First-principles data

compound & symmetry & system & functional & remark & result & measured \\
\hline
ordered Zr$_{0.5}$Ti$_{0.5}$N & P-6m2 & relaxed from P-6m2 & DFT-PBE & - & cell volume per atom 10.8 Å³/atom & - \\
YAlN$_{2}$ & P-4m2 & - & MACE-MPA-0+D3(BJ) (machine-learned potential) & without LO-TO splitting & top zone-centre optical mode 585 cm-1 & - \\
W$_{2}$Mo$_{2}$BP & P2$_{1}$ & - & DFT (r2SCAN) & - & ΔH$_{f}$ -0.10 eV atom⁻¹ & - \\
Ca6SiGeN2 & Fm-3m & - & MACE-MPA-0 (machine-learned potential) & - & cell volume per atom 24.0 Å³/atom & - \\
hexagonal close-packed Ru & - & at p = 7.5 GPa & SevenNet-0 (machine-learned potential) & - & cell volume per atom 13.6 Å³/atom & Ru (P63/mmc) at ambient pressure: volume = 13.55 Å³/atom (diffraction) \\
NaSrIn$_{3}$P$_{4}$ & P-43m & biaxial ε$_{∥}$ = +3%, (001) plane & PET-OMAD-S+D3(BJ) (machine-learned potential) & - & cell volume per atom 27.0 Å³/atom & - \\
Co$_{2}$AgPd & P-6m2 & uniaxial strain ∥ [1-100]: -1.6% & DFT-PBE & - & cell volume per atom 13.9 Å³/atom & - \\
TaMo5 & Cmmm & +1% biaxial strain in the (001) plane & DFT-PBE & - & maximum first-shell bond length around molybdenum 3.243 Å; out-of-plane strain normal to (001) -0.655 % & - \\